Calculated properties

According to MACE-MPA-0 (machine-learned potential), Ag2Cu7 (I4/mmm) has a bulk modulus B$_0$ of 115 GPa.
According to r²SCAN, SnCu$_2$In$_2$ (C2/c) has a bulk modulus B$_0$ of 71 GPa.
At the MACE-MPA-0 (machine-learned potential) level, V$_5$Si (Cmmm) shows a bulk modulus B$_0$ of 182 GPa.
According to PET-OMAD-S (machine-learned potential), Cu2SiSe3 (Cmc21) has a bulk modulus B$_0$ of 71 GPa.
According to PBEsol, WNb$_2$Si$_2$ (P4/mbm) has a bulk modulus B$_0$ of 227 GPa.
At the PBEsol level, InBaSb (Pnma) shows a bulk modulus B$_0$ of 30 GPa.
At the HSE06 level, Zn2Si2P3Sb (C2) shows a bulk modulus B$_0$ of 80 GPa.
According to GFN1-xTB (tight binding), Ag$_3$LiCl$_4$ (I$\bar{4}$2m) has a bulk modulus B$_0$ of 38 GPa.
Experiment gives RuB2 (Pmmn) a bulk modulus of 281 GPa (X-ray diffraction under pressure). According to r²SCAN, orthorhombic ruthenium diboride has a bulk modulus B$_0$ of 296 GPa.
According to PBEsol, ordered Na$_{0.8}$Li$_{0.2}$I (Immm) has a bulk modulus B$_0$ of 18 GPa.
At the PBEsol level, GaMo$_4$GeC$_2$ (P$\bar{6}$m2) shows a bulk modulus B$_0$ of 218 GPa.
According to EAM (force field), Pd$_4$CuAuPt$_2$ (I4/mmm) has a bulk modulus B$_0$ of 218 GPa.
At the PBEsol level, Ag$_6$RbCsTeS$_3$ (Cm) shows a bulk modulus B$_0$ of 13 GPa.
According to HSE06, Al$_2$CuSc$_3$ (P4/mmm) has a bulk modulus B$_0$ of 84 GPa.
At the PBEsol level, NiPt$_4$V$_5$ (P4/mmm) shows a bulk modulus B$_0$ of 261 GPa.
According to PBEsol, Cu$_3$VZr$_2$ (R$\bar{3}$m) has a bulk modulus B$_0$ of 138 GPa.
According to PBEsol, Ca$_2$Cs$_2$PAs (P4mm) has a bulk modulus B$_0$ of 23 GPa.
At the PBEsol level, Mg$_5$SrP$_4$ (P$\bar{3}$m1) shows a bulk modulus B$_0$ of 60 GPa.
At the PBEsol level, Y3Sc2AlN6 (Cm) shows a bulk modulus B$_0$ of 178 GPa.
At the PBEsol level, SnHgAg$_2$S$_2$Se$_2$ (Fmm2) shows a bulk modulus B$_0$ of 57 GPa.
At the MACE-MPA-0 (machine-learned potential) level, Sc3Bi2Te (C2/c) shows a bulk modulus B$_0$ of 59 GPa.
According to PBEsol, Ag2HgGeSe4 (I-42m) has a bulk modulus B$_0$ of 56 GPa.
At the PET-MAD-S 1.6+D3(BJ) (machine-learned potential) level, IrNaS$_2$ (P$\bar{3}$m1) shows a bulk modulus B$_0$ of 78 GPa.
At the r²SCAN level, InRhNbLi (F$\bar{4}$3m) shows a bulk modulus B$_0$ of 149 GPa.